Calculated properties

Task: estimate the PBEsol+D3 result for Na2LiCa6N3Te3 (C2/m, monoclinic) (remark: doubtful: it includes the strain energy of another functional's geometry).
Answer: formation energy -1.29 eV/atom

Task: estimate the r2SCAN result for TaMnIrRh (I-4m2, tetragonal) (remark: doubtful: it relaxed to a cell whose proportions differ from the given one's by over 8%).
Answer: transverse speed of sound in a polycrystal 2.529 km/s and elastic Debye temperature 342.0 K

Task: estimate the HSE06 result for Zn2HgSe3 (P1, triclinic).
Answer: formation energy -0.52 eV/atom

Q: What does WC give for RbGaTe2 (Ama2, orthorhombic)?
A: The electron effective mass is 0.71 m_e.

Q: What does r²SCAN+SOC give for ZrRuIr2 (P4/mmm, tetragonal)?
A: The computed band gap is 0.00 eV.

Task: estimate the HSE06 result for CuCrO2 (P63/mmc, hexagonal) (-0.75% equibiaxial strain in (0001)).
Answer: largest spin moment on one atom 2.886 μB
In the lab, unstrained CuCrO2 (R-3m) shows an ordered moment of 2.8 μB (single crystal, for Cr, 5 K, neutron diffraction).

Task: estimate the optPBE-vdW result for Au5AsS4 (P-1, triclinic) (remark: doubtful: it includes the strain energy of another functional's geometry).
Answer: formation energy -0.01 eV/atom

Q: What does r2SCAN give for Ti3Ru (Immm, orthorhombic)?
A: The formation energy is -0.44 eV/atom.

Q: What does LAK give for SrRu2Se6 (P-31m)?
A: The density of states within about 0.2 eV of the Fermi level is 0.252 states/eV per atom.

Q: What does PET-OMat-S (machine-learned potential) give for VRe7 (P4/mmm, tetragonal) (same cell size and shape as VW7)?
A: The elastic constant C44 is 117.6 GPa, the Poisson's ratio (Hill average) is 0.357, the longitudinal speed of sound in a polycrystal is 4.470 km/s, the transverse speed of sound in a polycrystal is 2.107 km/s and the elastic Debye temperature is 281.2 K.

Task: estimate the LDA result for OsO2F4 (P61, hexagonal) (+0.5% equibiaxial strain in (0001)).
Answer: electron effective mass 2.63 m_e

Task: estimate the MACE-MPA-0 (machine-learned potential) result for V6MoFe (Pm-3).
Answer: volume 13.1 Å³/atom

Task: estimate the r2SCAN result for CsRbNiI5 (Imm2) (remark: doubtful).
Answer: hole mass (harmonic mean over directions) 0.858 m_e

Task: estimate the HSE06 result for Ca2ZnSn2 (C2/m, monoclinic).
Answer: computed band gap 0.00 eV

Q: What does LDA give for SrCu3 (R-3m, rhombohedral)?
A: The computed band gap is 0.00 eV.

Task: estimate the PET-MAD-S 1.6 (machine-learned potential) result for B6NP5 (Pmm2).
Answer: shear modulus (Hill average) 136.7 GPa, Young's modulus (Hill average) 328.2 GPa, Poisson's ratio (Hill average) 0.200, Vickers hardness (empirical estimate) 20.64 GPa, longitudinal speed of sound in a polycrystal 10.98 km/s and transverse speed of sound in a polycrystal 6.722 km/s

Q: What does optB88-vdW+SOC give for UCu2Si2 (I4/mmm, tetragonal)?
A: The computed band gap is 0.00 eV.
In the lab, it shows a band gap of 0 eV (a metal, no gap).

Q: What does LAK give for Pd3Ga7 (Im-3m, cubic)?
A: The computed band gap is 0.00 eV.

Q: What does r2SCAN give for ZrGa2-type TiAl2 (strained +4.5% in shear between [001] and [010])?
A: The mean distance to the nearest neighbour is 2.699 Å, the shortest distance from Ti to its first shell of neighbours is 2.685 Å and the longest distance from Ti to its first shell of neighbours is 2.988 Å.

Q: What does HSE06 give for Rb2MgBr2Cl2 (I4/mmm, tetragonal)?
A: The electron effective mass is 0.37 m_e.

Task: estimate the PET-OMat-S (machine-learned potential) result for TaNi6Ge (P4/mmm, tetragonal) (remark: without LO-TO splitting).
Answer: highest zone-center phonon 261 cm-1

Task: estimate the PBEsol result for CrPt5P (P4/mmm, tetragonal) (↑↑↓ spin order).
Answer: density of states within about 0.4 eV of the Fermi level 0.789 states/eV per atom, spin polarisation near the Fermi level 21.29 %, largest spin moment on one atom 2.952 μB and energy relative to the parallel start 82.93 meV per Cr atom

Q: What does r²SCAN+rVV10 give for ReTe2 (P63/mmc)?
A: The density of states within about 0.2 eV of the Fermi level is 0.703 states/eV per atom.

Task: estimate the r²SCAN+D3(BJ) result for W2MoSe3STe2 (P1) (P1 order with 46% unlike pairs).
Answer: hole mass (harmonic mean over directions) 0.935 m_e and energy relative to the Cm order with 42% unlike pairs 4.952 meV/atom

Task: estimate the evGW0@PBEsol result for ordered MgS0.6Se0.4 (Immm, orthorhombic).
Answer: computed smallest direct gap 3.251 eV

Task: estimate the PET-OMat-S (machine-learned potential) result for Hf2Ta3N4 (P-3m1, trigonal).
Answer: elastic constant C44 80.42 GPa, Poisson's ratio (Hill average) 0.355, longitudinal speed of sound in a polycrystal 5.133 km/s, transverse speed of sound in a polycrystal 2.433 km/s and elastic Debye temperature 354.9 K

Task: estimate the rVV10 result for C4H8N10O8 (P-1) (-1.6% biaxial strain in the (010) plane).
Answer: energy relative to the unstrained cell 0.523 meV/atom and mean in-plane stress, positive in tension -0.537 GPa

Task: estimate the PBEsol result for ScInAl2N4 (P3m1, trigonal).
Answer: formation energy -1.10 eV/atom

Q: What does optB88-vdW give for Sc4BSb2 (I4/mmm, tetragonal)?
A: The formation energy is -0.83 eV/atom.

Task: estimate the r2SCAN result for HfOs4Zn2Ge (P4/mmm, tetragonal).
Answer: density 16.36 g/cm³, mean distance to the nearest neighbour 2.626 Å, lattice constant a 4.323 Å, lattice constant c 6.209 Å and mean distance from the Os site to its 14 nearest neighbours 2.839 Å

Q: What does PBEsol give for Pt3GeS4 (Pmm2)?
A: The lowest optical phonon at the zone centre (negative if imaginary) is -25.68 cm⁻¹.

Q: What does BEEF-vdW give for Sc4CdCu2Zn (R-3m, rhombohedral)?
A: The density of states within about 0.2 eV of the Fermi level is 0.958 states/eV per atom.